crystal & symmetry & system & observed & method & remark & result \\
\hline
Ca2CdAs2 & Cmc21 & (100) surface, 8.6 Å film & - & HSE06 hybrid DFT & - & VBM depth below vacuum 4.3 eV \\
TiNb2Ta3C6 & P-1, #2 & Si-on-C substitution (next to 2 Nb, 3 Ta and 1 Ti), 1 out of 12 & - & HSE06 hybrid DFT & - & ΔE_sub 3.7 eV \\
Li2InGaS4 & I-4 & Pb substituting for Ga, 1 in 4 & - & DFT (PBEsol) & doubtful & net magnetic moment of the simulation cell (spin only) 0.109 Bohr magnetons; maximum spin magnetic moment on a single atom 0.016 Bohr magnetons \\
In2Te5(II) & C2/c & sheet, 1 layer & - & rVV10 & - & conduction band minimum below the vacuum level 4.1 eV \\
BaSrRhGe & R3m & - & - & PET-MAD-S 1.6 (machine-learned potential) & - & B0 23 GPa \\
Ru3V & Pm-3m, #221 & - & - & rMS-RPBEl & - & N(E) within ~0.2 eV of EF 1.137 states/eV per atom; mean Fermi speed 4.482 10⁵ m/s \\
LaPt4Ag & F-43m & Au substituting for Ag, 1 in 4 & - & DFT-LDA & - & ΔE_sub 0.0 eV \\
NiPdLaGe2(100) slab & P4/nmm, #129 & slab thickness = 8.4 Å & - & optB86b-vdW & - & vacuum work function 4.1 eV \\
SnPdSe3 & C2/m, #12 & Al-on-Pd substitution, 1 out of 6 & - & MACE-MPA-0 (machine-learned potential) & doubtful: it includes the strain energy of another functional's geometry & ΔE_sub -0.5 eV \\
Al2Ge2O7 & Fd-3m, #227 & - & - & TM & - & CBM effective mass 0.27 m_e \\
YSbS3 & P2_1/m, #11 & Si-on-Sb substitution, 1 out of 6 & - & DFT-LDA & doubtful & calculated largest gap near EF 0.346 eV \\
CuLa2Si2 & C2/m, #12 & - & - & r2SCAN meta-GGA & - & length of lattice vector a 11.23 angstrom; lattice parameter b 4.263 angstrom; unit-cell edge length c 10.84 angstrom; density 5.785 g/cm³; mean nearest-neighbour distance 2.705 angstrom; β (conventional cell) 118.4 deg \\
GaKSe2(001) slab & C2/c, #15 & slab thickness = 10.7 Å & - & HISS & - & calculated smallest direct gap 3.840 eV \\
L12 Pt3Ti & - & Hf-on-Pt substitution, 1 out of 24 & - & r²SCAN+SOC & doubtful & N(E) within ~0.4 eV of EF 0.606 states/eV per atom \\
Zn2Rh2Ba & I4/mmm, #139 & - & - & DFT (PBEsol) & - & ΔHf -0.2 eV/atom \\
SnRhIrLaP(100) slab & P4/nmm, #129 & slab thickness = 8.2 Å & - & HSE06 hybrid DFT & - & vacuum work function 3.9 eV \\
PtYP(11-20) slab & P-6m2, #187 & slab thickness = 8.2 Å & - & v2-sregTM & - & vacuum work function 4.0 eV \\
ZnCrZr2 & P4/mmm, #123 & - & - & HSE06 hybrid DFT & doubtful: it includes the strain energy of another functional's geometry & ΔHf 0.2 eV/atom \\
chalcopyrite ZnGeP2 & - & Bi-on-Zn substitution, 1 out of 10 & - & r2SCAN meta-GGA & - & length of lattice vector a 5.510 angstrom; unit-cell edge length c 10.79 angstrom; average nearest-neighbor distance at the 4-coordinate dopant site 2.739 angstrom; per-atom volume change ΔV/V0 2.948 % \\
AlGa4La5 & P4/mmm, #123 & - & - & r2SCAN meta-GGA & - & length of lattice vector a 3.769 angstrom; unit-cell edge length c 19.00 angstrom \\
V4Mo5 & I4/mmm & - & - & optB86b-vdW & - & N(E) within ~0.2 eV of EF 0.655 states/eV per atom \\
NaCl-type CeO & - & - & - & DFT-LDA & doubtful: it includes the strain energy of another functional's geometry & ΔHf -3.2 eV/atom \\
Ca2Y3S6 & C2/m & Cl substituting for S (site 2 of 2), 1 in 18 & - & r²SCAN+SOC & doubtful: it includes the strain energy of another functional's geometry & ΔE_sub 0.9 eV \\
MoNb2(001) slab & I4/mmm, #139 & slab thickness = 14.6 Å & - & r²SCAN+rVV10 & - & calculated Eg 0.0 eV \\
Au2RhSc & P4/mmm, #123 & Mg-on-Sc substitution, 1 out of 8 & - & r2SCAN meta-GGA & - & ΔE_sub 1.2 eV \\
Ge2SSe & P2_1/c, #14 & - & Ge2SSe (alloy, Pnma): smallest direct gap = 1.38 eV (polarised absorption and photoreflectance) & rev-vdW-DF2 & - & calculated smallest direct gap 1.016 eV \\
Cs2GeCl5Br(100) slab & I4mm, #107 & slab thickness = 14.7 Å & - & DFT (PBEsol) & - & VBM depth below vacuum 6.7 eV \\
RhPtCu2 & R3m & (11-20) surface, 8.0 Å film & - & SOGGA & - & vacuum work function 4.7 eV \\
CuUPO & P4/nmm, #129 & - & - & HSE06 hybrid DFT & - & magnetic moment 0.5 μ_B/atom \\
CuCsFr3Br3 & Amm2, #38 & - & - & PET-MAD-S 1.6 (machine-learned potential) & - & isotropic shear modulus μ (Hill approximation) 3.17 GPa; Young's modulus (Voigt–Reuss–Hill average) 8.56 GPa; highest Γ-point phonon frequency of the simulation cell 78.39 cm^-1; energy relative to the composition-weighted average of Fr4CuBr3 and Cs4CuBr3 in their Cmmm forms 7.252 meV atom⁻¹; isotropic Poisson ratio (VRH) 0.351; polycrystalline longitudinal elastic wave velocity vl 1.722 km s⁻¹ \\
CoNi3Al3 & Imm2 & - & - & r2SCAN meta-GGA & - & N(E) within ~0.2 eV of EF 0.604 states/eV per atom; spin polarization around the Fermi energy -24.65 %; maximum spin magnetic moment on a single atom 1.626 Bohr magnetons \\
BiSn3Au3Sb2 & P1, #1 & - & - & MACE-MPA-0 (machine-learned potential) & - & ΔHf -0.1 eV/atom \\